Compound & Space group & observed & Theory & Result \\
\hline
Y3GaO6 & Cmc21 & band gap 5.49 eV (powder, UV-visible absorption) & an optimally tuned hybrid with spin-orbit coupling & calculated energy band gap 6.31 eV \\
CoNiB & #69 & - & r2SCAN+rVV10 & calculated energy band gap 0.00 eV \\
Nb8FeRh23 & #123 & - & r²SCAN & magnetic moment 0.00 Bohr magnetons per atom \\
AgMg2GaTe4(101) surface & #121 & - & r2SCAN+rVV10 & γ_surf 0.51 J m⁻² \\